Formula & Symmetry & Case & experiment & Theory & Remark & Result \\
\hline
BaZnOS & Cmcm & - & - & HSE & - & magnetic moment 0.00 μB/atom \\
HgIn2Te2 & P21/m & (013) surface & - & r2SCAN+rVV10 & perhaps lowered by a distortion & surface energy 0.36 J/m2 \\
Al2 Te4 Zn1 & I$\bar{4}$2m & - & - & derived from a search for surface states (r2SCAN) & may differ on a face or cut of like energy & share of the crystal's semilocal gap that the face keeps 78 % \\
Ca2BiI & R-3m & - & - & r2SCAN+rVV10 & - & density 4.92 g/cm³; energy above competing phases 25 meV/atom; cohesive energy 3.46 eV/atom \\
chalcopyrite BeSiAs2 & I-42d & - & - & QSGW with the vertex & - & band gap by QSGW with the vertex 2.00 eV; least direct gap by QSGW with the vertex 2.03 eV \\
Mn3Pd2 & Cmcm & - & - & RPBE & on (001) & potential of zero charge in RPBE -0.45 V; double layer's capacitance in RPBE 23.1 μF/cm² \\
Ba2 In1 O3 Y1 & P4/nmm & - & - & r²SCAN & - & surface energy of the lowest termination of the easiest face 0.42 J/m² \\
ZnBeGe2N4 & Pmn21 & - & - & HSE & - & magnetic moment 0.00 μB/atom \\
Al1 Ge8 & R$\bar{3}$m & - & - & r²SCAN & - & formation energy 0.04 eV/atom \\
BiHf7Si7O27(BO3)(O2) & Pm & - & - & r2SCAN+rVV10 & - & formation energy -3.19 eV/atom \\
Ge3 O9 Sb2 & P6$_3$/m & - & - & HSE & - & calculated least direct gap 4.85 eV; calculated band gap with spin-orbit coupling 4.52 eV \\
Al1 Ca1 Li1 Mg2 N4 Sr1 & P2/m & - & - & DD-RSH-CAM with spin-orbit coupling & - & calculated excess of the least direct gap over the band gap by DD-RSH-CAM 0.00 eV \\
Ta & Im-3m & (100) surface & work function 4.15 eV (bcc, (100) face, mean of published values) & r2SCAN+rVV10 & - & work function 3.91 eV \\
LiP3H2 & P6122 & - & - & HSEsol & - & volume 16.9 Å³/atom \\
antiferrodistortive SrTiO$_3$ & - & - & volume 11.84 Å³/atom (diffraction) & r2SCAN+U+rVV10 & - & volume 11.8 Å³/atom \\
Al6 Mg1 Na1 Te10 & P1 & - & - & r2SCAN+rVV10 & - & magnetic moment 0.00 μB/atom \\